Ta3Nb3C2N4 (space group Pmm2), superlattice with 1/1 periodicity; PET-OMat-S (machine-learned potential); V/N 11.2 Å^3/atom
HfTiO4 (space group P-421m), 2 + 2 superlattice; PBEsol; V/N 11.3 Å^3/atom
InAlSbAs (space group P3m1), 1 + 1 superlattice; r²SCAN; V/N 28.8 Å^3/atom
Hg2SiGeN4 (space group P3m1), 2 + 2 superlattice; PBEsol; V/N 13.0 Å^3/atom
NbW (space group Pm-3m), superlattice with 1/1 periodicity; PBE+SOC; V/N 17.0 Å^3/atom
Ni2MnIn (space group Fm-3m); PET-OMat-S (machine-learned potential); V/N 13.8 Å^3/atom [experiment: volume = 13.96 Å³/atom (diffraction)]
NbSbTe8 (space group P422), superlattice with 1/1 periodicity; PBE; V/N 34.9 Å^3/atom
GaPO4 (space group I-4); PBEsol; V/N 15.1 Å^3/atom [experiment: GaPO4 (P3121): volume = 12.60 Å³/atom (173 K, diffraction)]
Al2AsP (space group P3m1), superlattice with 3/3 periodicity; PBE; V/N 22.2 Å^3/atom
InGa2AlP4 (space group Pm); PET-OMAD-S (machine-learned potential); V/N 21.5 Å^3/atom
Cs2Ta2Se3S3 (space group P3m1), 1 + 1 superlattice; PET-OMat-S (machine-learned potential); V/N 31.7 Å^3/atom
TiSiGe2 (space group P-4m2), 3 + 3 superlattice; MACE-MPA-0 (machine-learned potential); V/N 23.9 Å^3/atom
ZrTiNb2Si4 (space group Pmmn), superlattice with 2/2 periodicity; PET-MAD-S 1.6 (machine-learned potential); V/N 16.0 Å^3/atom
TiSnO4 (space group Cmmm), superlattice with 3/3 periodicity; PBEsol; V/N 11.3 Å^3/atom
GaP; GFN1-xTB (tight binding); V/N 22.5 Å^3/atom [experiment: volume = 20.24 Å³/atom (diffraction)]
SnSiGe2 (space group P3m1); GFN1-xTB (tight binding); V/N 25.7 Å^3/atom
ZrVRe (space group Imma); BLYP; V/N 17.6 Å^3/atom
AlAs; r²SCAN; V/N 22.9 Å^3/atom [experiment: volume = 22.67 Å³/atom (diffraction)]
MnCdSn2N2P2 (space group P3m1), superlattice with 1/1 periodicity; PBEsol; V/N 17.8 Å^3/atom
Li6O2BrCl (space group P4/mmm), superlattice with 1/1 periodicity; MACE-MPA-0 (machine-learned potential); V/N 12.4 Å^3/atom
InSn (space group P4/nmm), superlattice with 2/2 periodicity; PBE; V/N 28.1 Å^3/atom
ZnGeAsP (space group P-4), superlattice with 2/2 periodicity; LDA; V/N 20.9 Å^3/atom
FePdNiPt (space group P4/mmm), superlattice with 2/2 periodicity; PBEsol; V/N 13.1 Å^3/atom
NbMo3 (space group R-3m); PET-OMat-S (machine-learned potential); V/N 16.3 Å^3/atom
Li2NaSi (space group I4/mmm); PET-MAD-S 1.6 (machine-learned potential); V/N 17.1 Å^3/atom
CsCl-type CuPd, superlattice with 1/1 periodicity; PBE; V/N 13.7 Å^3/atom [experiment: CuPd (Pm-3m): volume = 13.34 Å³/atom (diffraction)]
AlGaAsP (space group Pmm2), superlattice with 2/2 periodicity; r²SCAN; V/N 21.5 Å^3/atom
AlAsS2Se2 (space group P-4); PBE+D3(BJ); V/N 25.9 Å^3/atom
HfSnCO (space group R3m); SevenNet-0 (machine-learned potential); V/N 17.7 Å^3/atom
Ti2MoWSe8 (space group P-6m2), superlattice with 1/1 periodicity; rev-vdW-DF2; V/N 21.2 Å^3/atom
ZnCdS2 (space group Pmmn), 2 + 2 superlattice; PBE; V/N 18.7 Å^3/atom
SbNbCS (space group Imm2); SevenNet-0 (machine-learned potential) (remark: doubtful: it relaxed to a cell whose proportions differ from the given one's by over 8%); V/N 18.9 Å^3/atom